Q: What does r2SCAN+rVV10+SOC give for Na₃In₂GaO₆ (P3̄1m) (+2% uniaxial deformation along [0001])?
A: The volume per atom is 12.0 A^3/atom.

Task: estimate the MACE-MPA-0 (machine-learned potential) result for Zr₄GeSi (I422) (-1.5% isotropic strain within the (100) plane).
Answer: volume per atom 19.4 A^3/atom

Task: estimate the DFT-PBEsol result for Ga₃Al₃P₂Sb₄ (P3m1).
Answer: volume per atom 25.8 A^3/atom

Task: estimate the r2SCAN+SOC result for SiGeSb (P-3m1).
Answer: volume per atom 30.7 A^3/atom

Q: What does DFT (LDA) give for In₃V₂NiSe₆ (P6̄2m) (remark: doubtful)?
A: The volume per atom is 20.4 A^3/atom.

Q: What does r2SCAN+D3(BJ)-ATM give for TiCu2Al (P63/mmc)?
A: The volume per atom is 13.7 A^3/atom.
In the lab, TiCu2Al (Fm-3m) shows a volume of 13.66 Å³/atom (diffraction).

Q: What does PET-MAD-S 1.6 (machine-learned potential) give for SnGe₂SiTe₈ (P4̄)?
A: The volume per atom is 35.9 A^3/atom.

Task: estimate the DFT (LDA) result for MgCd₃SeTe₂S (Pm).
Answer: volume per atom 28.7 A^3/atom